crystal  symmetry  system  method  result  experimental value
AgPN2  I-42d, no. 122  -  TM  mean atomic volume 11.0 Å³ per atom  -
D03 Fe$_3$Ge  -  +2.4% axial strain along [111] at fixed cross-section  PBEsol+DMFT  calculated band-gap energy 0.00 eV  -
Cu$_4$S$_6$SiSn  No. 8  -  evGW0@r2SCAN  calculated smallest valence-to-conduction band gap at the same k-point 0.906 eV  Cu2Sn0.5Si0.5S3 (alloy, Cc): band gap = 1.4 eV
NbWMo3  Cmcm  -  DFT-HSE06  E$_f$ -0.10 eV atom⁻¹  -